First-principles data

At the PBE level, tetragonal Mg2SnSiN4 in I-4 shows an electron effective mass of 0.25 electron masses.

According to PBEsol, orthorhombic SnHfO4 in Pnc2 has a density of 8.332 g/cm³, a mean distance to the nearest neighbour of 2.030 Å, a lattice constant a of 5.208 Å, a lattice constant b of 4.860 Å, a lattice constant c of 5.689 Å and a mean distance from the Hf site to its 6 nearest neighbours of 2.086 Å.

According to PET-OMat-S (machine-learned potential), monoclinic Li2NiTiS4 in P2/m (-1% uniaxial strain parallel to [001]) has a volume of 15.8 Å³ per atom.

At the PBEsol level, ferroelectric LiNbO3 in R3c (+2% uniaxial strain along [11-20], other dimensions held) shows a hole mass (harmonic mean over directions) of 1.967 m_e, an energy relative to the unstrained cell of 2.147 meV/atom and a uniaxial stress, positive in tension of 3.780 GPa.

According to PBEsol, monoclinic MgZnSi2O6 in Cm (lattice fixed to that of MgZnGe2O6) has an electron effective mass of 0.32 electron masses.

According to Stillinger-Weber (force field), trigonal Cd2SSe in P3m1 (uniaxially strained by +1.5% along [11-20], zero transverse strain) has an energy relative to the unstrained cell of 1.924 meV/atom and a uniaxial stress, positive in tension of 1.554 GPa.

At the rSCAN level, orthorhombic Ru7Rh in Amm2 (under +3.6% shear between [001] and [100]) shows a density of states within about 0.2 eV of the Fermi level of 0.829 states/eV per atom.

At the PBE+D3(BJ) level, trigonal GeSi3O8 in P3 (-0.8% uniaxial strain parallel to [0001]) shows a hole mass (harmonic mean over directions) of 1.924 m_e.

In the lab, La (Fm-3m) shows a volume of 37.30 Å³/atom (diffraction). At the PET-MAD-S 1.6 (machine-learned potential) level, hcp lanthanum metal (remark: doubtful: it relaxed to a cell whose proportions differ from the given one's by over 8%) shows a volume of 36.7 Å³ per atom.

According to WC, monoclinic TaW3Ge2Si6 in Cm (remark: doubtful: it includes the strain energy of another functional's geometry) has a formation energy of -0.32 eV per atom.

At the PET-MAD-S 1.6 (machine-learned potential) level, trigonal PtPdTe2Se2 in P3m1 shows an elastic constant C44 of 18.54 GPa.

According to PBE, Ga3AlAs4 in P3m1 (at 1 GPa) has an electron effective mass of 0.04 electron masses.

In experiments on unstrained Ta2Mo2O11 (R-3m), a = 5.627, c = 25.142 Å (single crystal, X-ray diffraction). At the PBE+D3(BJ) level, Ta2Mo2O11 in R-3m (+0.75% uniaxial strain along [11-20]) shows a lattice constant a of 5.676 Å, a lattice constant c of 25.18 Å, a density of 5.148 g/cm³, a mean distance to the nearest neighbour of 1.815 Å, a shortest distance from Ta to its first shell of neighbours of 1.919 Å and a longest distance from Ta to its first shell of neighbours of 2.053 Å.

According to PBEsol, tetragonal lanthanum orthoniobate in P-4m2 has a hole mass (harmonic mean over directions) of 8.345 m_e.

As measured, Rh (Fm-3m) has a C44 of 184.1 GPa (single crystal, 300 K). At the PBE level, Rh in Fm-3m shows an elastic constant C44 of 182.5 GPa.

According to MACE-MPA-0+D3(BJ) (machine-learned potential), monoclinic ZrTi5N4O6 in Cm (under biaxial strain of -1% in the (001) plane) has a volume of 11.8 Å³ per atom.

Experimentally, unstrained W (Im-3m) has a band gap of 0 eV (a metal, no gap). According to PBE, cubic wolfram in Im-3m (under biaxial strain of -3% in the (001) plane) has a calculated band gap of 0.00 eV.

At the LDA level, monoclinic NbSnSe4 in P2/m (lattice fixed to that of NbSnS4) shows a density of states within about 0.2 eV of the Fermi level of 0.411 states/eV per atom.

According to LDA, trigonal InBN2 in P3m1 has a hole mass (harmonic mean over directions) of 0.311 m_e.

At the PBE level, tetragonal MgZnO2 in P-4m2 (under biaxial strain of +1.2% in the (001) plane) shows a volume of 12.3 Å³ per atom.

At the PBEsol level, NbCr in R-3m shows a volume of 14.9 Å³ per atom.

At the PBE+D3(BJ) level, monoclinic Hg3S2Se in C2 shows a volume of 24.6 Å³ per atom.

According to LDA, Pb2TiMnO6 in P4/mmm (-1.6% uniaxial strain along [110]) has a magnetic moment of 0.30 μB per atom.

According to PBE, tetragonal Sr2RuNbO6 in P4/mmm (-2% uniaxial strain parallel to [110]) (remark: doubtful) has a spin polarisation near the Fermi level of -42.70 %.